Calculated properties

With HISS, we obtain for the (010) surface of Ga3P2As (space group Cc) (17.5 Å film) a calculated smallest direct gap of 2.375 eV. Calculations on Hf2Ir2CoNiAlGa (space group No. 24) with GGA-PBEsol yield a mean distance from Ga to its 8 nearest neighbours of 2.687 Å. With HSE, we obtain for the Cl_S defect (next to 1 Hf, 1 Sn and 1 Zr) in ordered Hf0.5Zr0.5SnS4 (space group No. 12) (1 out of 32) a substitution energy of -0.84 eV. Calculations on NbMoS2Se2 (space group No. 6) with r²SCAN yield a density of states within about 0.4 eV of the Fermi level of 0.346 states/eV per atom. Calculations on LaScO3 (lanthanum scandium oxide) (space group No. 161) with HSE yield a volume of 13.4 Å³/atom. In experiments on LaScO3 (Pnma), the volume is 13.31 Å³/atom (diffraction). With r²SCAN, we obtain for AgInSe2 (AISe) (space group No. 156) a lattice constant a of 4.316 Å, a lattice constant c of 7.040 Å, a density of 5.566 g/cm³, a mean distance to the nearest neighbour of 2.584 Å and a shortest distance between two atoms of 2.517 Å. As measured, AgInSe2 (chalcopyrite, I-42d) has a density of 5.81 g/cm³ (X-ray). With PET-OMat-S (machine-learned potential), we obtain for Nb2CrRu3 (space group No. 166) a volume of 15.2 Å³/atom. With r2SCAN+SOC, we obtain for the Nb_Hf defect in Hf2Zr7 (space group No. 189) (1 out of 6) a density of states within about 0.4 eV of the Fermi level of 1.074 states/eV per atom. Calculations on the Fe_Mn defect in Sc2TiMnSi2 (space group No. 115) (1 out of 4) with SevenNet-l3i5 (machine-learned potential) yield a substitution energy of -0.19 eV. Calculations on the (010) surface plane of Ta3W2Mo (space group No. 65) (film thickness 13.6 Å) with r2SCAN+SOC yield a density of states within about 0.2 eV of the Fermi level of 0.805 states/eV per atom. With r2SCAN+D3(BJ), we obtain for the V_Y[0] defect in Y2CI2 (space group No. 164) (simulation box of 45 atoms) a mean outward shift of the defect site's first shell of neighbours of 0.260 Å and a largest shift of a host atom of 0.261 Å. Calculations on wolframite-type nickel(II) molybdate with HSE yield a calculated widest gap near the Fermi level of 2.813 eV, a calculated gap between filled and empty levels of 2.813 eV and a largest spin moment on one atom of 1.715 μB. In the lab, NiMoO4 (P2/c) shows a band gap of 1.7 eV (polycrystal, 295 K, optical reflectance edge). In the lab, NiMoO4 (C2/m) shows an ordered moment of 1.62 μB (for Ni, 1.5 K, neutron powder diffraction). Calculations on the (100) surface of Pd8AgTe2 (space group C2/m) (13.8 Å film) with HSE (remark: doubtful: it includes the strain energy of another functional's geometry) yield a surface energy of 0.60 J/m2. With DFT-LDA, we obtain for Re substituting for Mg (4-fold site) in Mg2SiO4 (space group Cmc21) (1 in 12) (remark: doubtful: it includes the strain energy of another functional's geometry) a substitution energy of 9.28 eV. Calculations on BaSrS2O8 (space group P-3m1) with HSE yield a calculated widest gap near the Fermi level of 6.789 eV and a calculated gap between filled and empty levels of 6.789 eV. Calculations on Hg2Zn3Cd5S4Se6 (space group Cm) with GGA-PBEsol yield a formation energy of -0.52 eV/atom.